When Pd12Sn3Sb [Pmm2] is calculated with PET-OMat-S (machine-learned potential), the lowest zone-centre optic mode frequency (negative when imaginary) is 34.86 cm⁻¹.
When MnFeCoSn [F$\bar{4}$3m] is calculated with DFT-PBEsol, the a-axis length is 5.881 Å, the density ρ is 9.419 g/cc, the average nearest-neighbor distance is 2.547 Å, the shortest Mn–neighbor distance in the first coordination shell is 2.547 Å and the maximum distance from Mn to its first-shell neighbors is 2.547 Å. Experiment gives it a = 5.999 Å (powder XRD).
When BiSbS2 [P3m1] is calculated with r2SCAN+D3(BJ) (remark: doubtful: it includes the strain energy of another functional's geometry), the formation energy per atom is -0.34 eV/atom.
We ran PET-MAD-S 1.6+D3(BJ) (machine-learned potential) on ordered SnS$_{0.5}$Se$_{1.5}$ [P3m1] and found that its volume is 25.2 Å^3/atom.
We ran HSE06@PBE on Ga$_{4}$Al$_{4}$P$_{3}$As$_{5}$ [Pm] (uniaxial [010] strain of -0.8%) and found that its theoretical E$_{g}$^dir is 1.879 eV.
When HgSe$_{2}$ [Pa$\bar{3}$] is calculated with PET-MAD-S 1.6 (machine-learned potential), the volume is 26.1 Å^3/atom.
When LuGa$_{3}$O$_{6}$ [Cm] is calculated with DFT-PBE, the CBM effective mass is 0.29 mₑ.
When GeSiO4 [Cmmm] (+3% uniaxial strain along [010]) is calculated with optB88-vdW (remark: without LO-TO splitting), the highest phonon wavenumber at q = 0 (without LO–TO splitting) is 821 cm⁻¹.